Computed values

PBE predicts that hP12-WB2 (space group P63/mmc) has an isotropic shear modulus of 223 GPa, a Young's modulus (isotropic average) of 544 GPa, a polycrystalline Poisson's ratio ν of 0.219, an elastic tensor component C<sub>11</sub> of 592 GPa, an elastic tensor component C<sub>12</sub> of 148 GPa and an elastic tensor component C<sub>13</sub> of 190 GPa.
r²SCAN+D3 predicts that cubic Tl<sub>2</sub>Cd<sub>2</sub>(SO<sub>4</sub>)<sub>3</sub> (space group P2<sub>1</sub>3) (remark: D3 may have made this false) has an isotropic shear modulus of 23.0 GPa, a Young's modulus (isotropic average) of 55.4 GPa, a polycrystalline Poisson's ratio ν of 0.206, an elastic tensor component C<sub>11</sub> of 66.2 GPa, an elastic tensor component C<sub>12</sub> of 14.0 GPa and an elastic tensor component C<sub>13</sub> of 14.0 GPa. Experimentally, Tl2Cd2(SO4)3 (P213) has a C11 of 78 GPa (I (cubic), single crystal, Brillouin scattering) and a C12 of 30.6 GPa (I (cubic), single crystal, Brillouin scattering).
BLYP predicts that Mn3Al2Si3O12 (space group Ia-3d) has an isotropic shear modulus of 77.4 GPa, a Young's modulus (isotropic average) of 198 GPa, a polycrystalline Poisson's ratio ν of 0.280, an elastic tensor component C<sub>11</sub> of 256 GPa, an elastic tensor component C<sub>12</sub> of 97.0 GPa and an elastic tensor component C<sub>13</sub> of 97.0 GPa. In experiments on it, the shear modulus is 93.35 GPa (garnet, 298 K, Hill average from single-crystal constants, resonance), the Poisson's ratio is 0.274 (garnet, single crystal, 298 K, Hill average of single-crystal constants, resonance), the C11 is 309.5 GPa (spessartite, garnet, single crystal, 298 K, 95 mol% spessartite) and the C12 is 114 GPa (295 K, Brillouin scattering).
MS2 gives SmScO3 (space group Pnma) an isotropic shear modulus of 87.8 GPa, a Young's modulus (isotropic average) of 226 GPa, a polycrystalline Poisson's ratio ν of 0.287, an elastic tensor component C<sub>11</sub> of 315 GPa, an elastic tensor component C<sub>12</sub> of 120 GPa and an elastic tensor component C<sub>13</sub> of 132 GPa.
AM05 predicts that chalcopyrite CuAlS<sub>2</sub> (space group I-42d) has an isotropic shear modulus of 36.8 GPa, a Young's modulus (isotropic average) of 97.0 GPa, a polycrystalline Poisson's ratio ν of 0.316, an elastic tensor component C<sub>11</sub> of 117 GPa, an elastic tensor component C<sub>12</sub> of 70.3 GPa and an elastic tensor component C<sub>13</sub> of 73.6 GPa.
r²SCANh predicts that NaCl-type TbN has an isotropic shear modulus of 132 GPa, a Young's modulus (isotropic average) of 315 GPa, a polycrystalline Poisson's ratio ν of 0.198, an elastic tensor component C<sub>11</sub> of 354 GPa, an elastic tensor component C<sub>12</sub> of 83.7 GPa and an elastic tensor component C<sub>13</sub> of 83.7 GPa.
r2SCAN predicts that tetragonal EuIrGe<sub>3</sub> (space group I4mm) has an isotropic shear modulus of 48.0 GPa, a Young's modulus (isotropic average) of 124 GPa, a polycrystalline Poisson's ratio ν of 0.297, an elastic tensor component C<sub>11</sub> of 176 GPa, an elastic tensor component C<sub>12</sub> of 51.6 GPa and an elastic tensor component C<sub>13</sub> of 72.2 GPa.
vdW-DF2 gives magnesite (MgCO3) (space group R-3c) an isotropic shear modulus of 64.5 GPa, a Young's modulus (isotropic average) of 160 GPa, a polycrystalline Poisson's ratio ν of 0.244, an elastic tensor component C<sub>11</sub> of 241 GPa, an elastic tensor component C<sub>12</sub> of 67.6 GPa and an elastic tensor component C<sub>13</sub> of 52.1 GPa. In the lab, it shows a shear modulus of 68 GPa (magnesite), a Young's modulus of 169.7 GPa (magnesite), a Poisson's ratio of 0.247 (magnesite), a C11 of 262 GPa (Brillouin scattering), a C12 of 75.6 GPa (magnesite, 298 K) and a C13 of 58.8 GPa (ultrasonic).
AM05 predicts that cubic AuIn<sub>2</sub> (space group Fm-3m) has an isotropic shear modulus of 21.9 GPa, a Young's modulus (isotropic average) of 59.2 GPa, a polycrystalline Poisson's ratio ν of 0.350, an elastic tensor component C<sub>11</sub> of 90.4 GPa, an elastic tensor component C<sub>12</sub> of 53.3 GPa and an elastic tensor component C<sub>13</sub> of 53.3 GPa.
revPBE+D3 gives hexagonal ReB2 (space group P63/mmc) an isotropic shear modulus of 295 GPa, a Young's modulus (isotropic average) of 695 GPa, a polycrystalline Poisson's ratio ν of 0.179, an elastic tensor component C<sub>11</sub> of 682 GPa, an elastic tensor component C<sub>12</sub> of 171 GPa and an elastic tensor component C<sub>13</sub> of 127 GPa. Experimentally, it has a shear modulus of 276 GPa (polycrystal, 300 K, resonant ultrasound spectroscopy), a Young's modulus of 712 GPa, a Poisson's ratio of 0.163 (polycrystal, 300 K, resonant ultrasound spectroscopy), a C11 of 674 GPa (hexagonal ReB2 type, 295 K, resonant ultrasound spectroscopy), a C12 of 192 GPa (hexagonal ReB2 type, 295 K, resonant ultrasound spectroscopy) and a C13 of 185 GPa (295 K, resonant ultrasound spectroscopy).
r²SCAN+D3 predicts that NaCl-type CaTe has an isotropic shear modulus of 27.7 GPa, a Young's modulus (isotropic average) of 68.1 GPa, a polycrystalline Poisson's ratio ν of 0.228, an elastic tensor component C<sub>11</sub> of 97.4 GPa, an elastic tensor component C<sub>12</sub> of 13.9 GPa and an elastic tensor component C<sub>13</sub> of 13.9 GPa.
SCAN gives chalcopyrite CuInSe2 (space group I-42d) an isotropic shear modulus of 23.9 GPa, a Young's modulus (isotropic average) of 63.4 GPa, a polycrystalline Poisson's ratio ν of 0.329, an elastic tensor component C<sub>11</sub> of 80.5 GPa, an elastic tensor component C<sub>12</sub> of 52.1 GPa and an elastic tensor component C<sub>13</sub> of 52.5 GPa. Measurements on CuInSe2 (I-42d) find a shear modulus of 21.81 GPa (polycrystal, 295 K, from pulse-echo speeds of sound), a Young's modulus of 58.94 GPa (polycrystal, 295 K, from pulse-echo speeds of sound) and a Poisson's ratio of 0.35 (polycrystal, 295 K, from pulse-echo speeds of sound).